Calculated properties

| crystal | symmetry | case | theory | result | measured |
|---|---|---|---|---|---|
| hexagonal KSrCO3F | P-6m2 | - | PBEsol+D3(BJ) | calculated band gap 4.0 eV | optical gap 6.36 eV (single crystal, UV transmission cut-off wavelength) |
| rhombohedral Ti2CN | R-3m | +2% (0001) biaxial strain | RPBE | density of states within about 0.2 eV of the Fermi level 0.328 states/eV per atom; mean Fermi velocity 5.904 10⁵ m/s | - |
| monoclinic SnGeSi4As8 | Pm | - | PBE | volume 26 Å³/atom | - |
| clinopyroxene MgGeO3 | C2/c | +1.2% uniaxial strain along [001] | rigid-ion Morse (force field) | volume 12 Å³/atom | unstrained MgGeO3 (C2/c): volume 10.88 Å³/atom (293 K, diffraction) |
| tetragonal Au2Cu2InSb | I4mm | - | LDA | calculated band gap 0.0 eV | - |
| monoclinic Si5GeN8 | Pm | - | PBEsol | volume 11 Å³/atom | - |
| monoclinic RuPtNi6Si8 | Pm | - | vdW-DF-cx | density of states within about 0.4 eV of the Fermi level 0.307 states/eV per atom | - |
| trigonal WMoN2 | P-3m1 | +1% (0001) biaxial strain | PBE | volume 10 Å³/atom | - |
| rhombohedral MgCdS2 | R3m | +3% (10-10) biaxial strain | PBEsol | lowest optical phonon at the zone centre (negative if imaginary) 59.95 cm⁻¹ | - |
| orthorhombic Re3Co5 | Pmm2 | - | MACE-MPA-0 (machine-learned potential) | shear modulus (Hill average) 100.4 GPa; Young's modulus (Hill average) 266.6 GPa | - |
| FeCo2Si | Fm-3m | - | PBE | volume 11 Å³/atom | - |
| Cs2TeI6 | Fm-3m | - | PBE | bulk modulus 14 GPa | - |